hexagonal CrSe (space group P6_3/mmc) by MS0 → DOS within ~0.2 eV of E_F 0.367 states/eV per atom, spin polarization near E_F 93.84 %, largest atomic spin magnetic moment 3.860 μ_B [experiment: ordered moment = 2.9 μB (powder, for Cr, in the basal plane, neutron diffraction)]